Simulation summary

1. ThSi2-type BaGe2 (I41/amd, No. 141): HSE06+D3 cell volume per atom 26.5 A^3/atom [lab value: volume = 27.76 Å³/atom (diffraction)]